Calculated properties

Mn6PtNi (space group P4/mmm)
functional: MACE-MPA-0 (machine-learned potential)
G_VRH: 88.22 GPa
modulus of elasticity (Hill average): 211.4 GPa
single-crystal elastic constant C11: 186.6 GPa
single-crystal elastic constant C12: 74.52 GPa
single-crystal elastic constant C13: 88.27 GPa
single-crystal elastic constant C33: 174.7 GPa

ScI₃ (scandium iodide) (space group P3̄1m)
functional: PET-OMAD-S+D3(BJ) (machine-learned potential)
G_VRH: 12.50 GPa
modulus of elasticity (Hill average): 30.53 GPa
single-crystal elastic constant C11: 42.10 GPa
single-crystal elastic constant C12: 10.38 GPa
single-crystal elastic constant C13: 6.65 GPa
single-crystal elastic constant C33: 33.98 GPa

CsGaF4 (space group I-4m2)
functional: DFT-PBEsol
G_VRH: 6.15 GPa
modulus of elasticity (Hill average): 16.39 GPa
single-crystal elastic constant C11: 31.25 GPa
single-crystal elastic constant C12: 8.39 GPa
single-crystal elastic constant C13: 11.65 GPa

HfZrGe₂O₈ (space group I4̄)
functional: MACE-MPA-0 (machine-learned potential)
G_VRH: 90.44 GPa
modulus of elasticity (Hill average): 237.3 GPa
single-crystal elastic constant C11: 388.6 GPa
single-crystal elastic constant C12: 148.1 GPa
single-crystal elastic constant C13: 135.1 GPa
single-crystal elastic constant C33: 297.2 GPa

RbNb₄O₅F (space group P4/mmm)
functional: SevenNet-l3i5 (machine-learned potential)
G_VRH: 73.54 GPa
modulus of elasticity (Hill average): 188.0 GPa
single-crystal elastic constant C11: 377.9 GPa
single-crystal elastic constant C12: 75.37 GPa
single-crystal elastic constant C13: 60.28 GPa
single-crystal elastic constant C33: 191.1 GPa

wurtzite mercury selenide
functional: r2SCAN+rVV10
G_VRH: 12.15 GPa
modulus of elasticity (Hill average): 33.84 GPa
single-crystal elastic constant C11: 69.36 GPa
single-crystal elastic constant C12: 47.58 GPa
single-crystal elastic constant C13: 39.08 GPa
single-crystal elastic constant C33: 82.14 GPa
observed: HgSe (F-43m): shear modulus = 14.8 GPa (isotropic average of measured elastic constants)

Co₂Ag₃ intermetallic (space group R3̄m)
functional: EAM (force field)
G_VRH: 49.20 GPa
modulus of elasticity (Hill average): 132.4 GPa
single-crystal elastic constant C11: 224.2 GPa
single-crystal elastic constant C12: 109.2 GPa
single-crystal elastic constant C13: 95.46 GPa
single-crystal elastic constant C33: 234.4 GPa

LiAgAu2Cl8 (space group P-1)
functional: SevenNet-0+D3(BJ) (machine-learned potential)
G_VRH: 4.47 GPa
modulus of elasticity (Hill average): 12.20 GPa

Ta4GeAlC2 (space group P-6m2)
functional: SevenNet-l3i5 (machine-learned potential)
G_VRH: 74.46 GPa
modulus of elasticity (Hill average): 196.2 GPa
single-crystal elastic constant C11: 265.3 GPa
single-crystal elastic constant C12: 123.6 GPa
single-crystal elastic constant C13: 140.1 GPa
single-crystal elastic constant C33: 274.0 GPa

RbLi2CaSe4 (space group I4mm)
functional: PET-OMat-S (machine-learned potential)
G_VRH: 15.52 GPa
modulus of elasticity (Hill average): 40.21 GPa
single-crystal elastic constant C11: 69.21 GPa
single-crystal elastic constant C12: 29.37 GPa
single-crystal elastic constant C13: 15.43 GPa
single-crystal elastic constant C33: 46.59 GPa

SnCuPF (space group P4/mmm)
functional: CHGNet 0.3.0 (machine-learned potential)
G_VRH: 14.44 GPa
modulus of elasticity (Hill average): 40.57 GPa
single-crystal elastic constant C11: 71.93 GPa
single-crystal elastic constant C12: 57.17 GPa
single-crystal elastic constant C13: 50.95 GPa
single-crystal elastic constant C33: 238.2 GPa

Sr2CuWSe6 (space group Fm-3m)
functional: PET-OMAD-S (machine-learned potential)
G_VRH: 2.79 GPa
modulus of elasticity (Hill average): 8.27 GPa
single-crystal elastic constant C11: 69.72 GPa
single-crystal elastic constant C12: 62.55 GPa
single-crystal elastic constant C44: 2.36 GPa

Sn5Si3 (space group P3m1)
functional: PET-OMAD-S (machine-learned potential)
G_VRH: 15.54 GPa
modulus of elasticity (Hill average): 42.31 GPa
single-crystal elastic constant C11: 77.04 GPa
single-crystal elastic constant C12: 37.55 GPa
single-crystal elastic constant C13: 32.55 GPa
single-crystal elastic constant C33: 98.49 GPa

strontium hafnium zirconium oxide Sr₂HfZrO₆ (space group Pmm2)
functional: MACE-MPA-0 (machine-learned potential)
G_VRH: 59.91 GPa
modulus of elasticity (Hill average): 157.5 GPa

Hf₄Zr₃C₃N₄ (space group I4mm)
functional: PET-MAD-S 1.6 (machine-learned potential)
G_VRH: 153.9 GPa
modulus of elasticity (Hill average): 372.7 GPa
single-crystal elastic constant C11: 407.9 GPa
single-crystal elastic constant C12: 169.1 GPa
single-crystal elastic constant C13: 71.18 GPa
single-crystal elastic constant C33: 492.2 GPa

NaCrSSe (space group R3m)
functional: PET-OMat-S (machine-learned potential)
G_VRH: 31.12 GPa
modulus of elasticity (Hill average): 78.01 GPa
single-crystal elastic constant C11: 113.7 GPa
single-crystal elastic constant C12: 30.05 GPa
single-crystal elastic constant C13: 28.87 GPa
single-crystal elastic constant C33: 78.43 GPa